InAl$_{4}$Sb$_{5}$ (Cm) | PBE+D3(BJ) | calculated energy gap 0.85 eV
Cu$_{2}$Sb$_{2}$Se$_{5}$ (P$\bar{3}$m1) | PBEsol+D3(BJ) | calculated energy gap 0.00 eV
(111)-oriented fluorite cadmium fluoride surface, t$_{film}$ = 15.8 Å | r2SCAN | calculated energy gap 3.91 eV; vs expt.: bulk CdF2 (Fm-3m): band gap 8.0 eV (approximate value)
WMoTe$_{4}$ (Cm), two-dimensional structure, layer count 3 | HSE06 | calculated energy gap 1.26 eV
In2GaP3 (I-4m2), (100) surface, 4.0 Å film | GLLB-SC | calculated energy gap 2.54 eV
Na$_{4}$Br$_{3}$Cl (Pm$\bar{3}$m) | HSE06 | calculated energy gap 5.67 eV
HfSiO$_{4}$ (hafnium silicate) (I4$_{1}$/amd) | LDA (remark: doubtful) | calculated energy gap 5.49 eV; vs expt.: HfSiO4 (amorphous): band gap 6.0 eV
TiSi2, (001) film, about 7 Å thick, with Al for the outermost Si | r2SCAN | calculated energy gap 0.00 eV
Tl2Ga2SeTe3 (Pma2) | HSE06 | calculated energy gap 0.66 eV
InGa$_{2}$AlO$_{6}$ (Cm) | PBE | calculated energy gap 2.02 eV
Pb$_{4}$SO$_{3}$ (Pm) | HSE06 | calculated energy gap 2.07 eV
(10$\bar{1}$0)-oriented WTiC$_{2}$ surface (R$\bar{3}$m), t$_{film}$ = 5.3 Å | r2SCAN | calculated energy gap 0.00 eV
K$_{2}$Zn$_{6}$O$_{7}$ (P4$_{2}$/mnm) | PBE0@PBE | calculated energy gap 3.33 eV
GeSi2N4 (P21/m), (010) surface, 5.9 Å film | HSE06@PBE | calculated energy gap 2.90 eV
Sb$_{2}$SeTe$_{2}$ (R3m), two-dimensional structure, layer count 3 | HSE06@PBE | calculated energy gap 0.31 eV; vs expt.: bulk Sb2SeTe2 (R-3m): band gap 0.34 eV (296 K, optical transmission)
Sb$_{2}$Te$_{3}$ (antimony telluride) (R$\bar{3}$m), two-dimensional structure, thickness 1 layer | LDA | calculated energy gap 0.70 eV; vs expt.: bulk Sb2Te3 (R-3m): band gap 0.28 eV